Calculated properties

formula; symmetry; case; lab value; method; result
Bi3TeSe2; P-3m1; biaxially strained by -3% in the (0001) plane; unstrained Bi3TeSe2 (telluronevskite, P-3m1): a = 4.264, c = 23.25 Å; PBE+D3(BJ); "a 4.164 Å; c-axis lattice parameter 23.70 Å; volumetric mass density 8.516 g/cc; ⟨dNN⟩ 2.946 Å; smallest first-neighbour distance of bismuth 2.858 Å; maximum first-shell bond length around bismuth 3.386 Å"
10H-silicon carbide; P3m1; under 10 GPa; SiC (P3m1) at ambient pressure: volume 10.34 Å³/atom (diffraction); GGA-PBE; mean atomic volume 10.1 Å³/atom
SrBaZr2O6; P4/mmm; +2.25% shear deformation between [001] and [100]; -; GGA-PBEsol; "elastic strain energy 1.774 meV per atom; τ 1.746 GPa"
ZrFe4Al8; I4/mmm; ferromagnetic order; -; GGA-PBEsol; ΔHf -0.45 eV per atom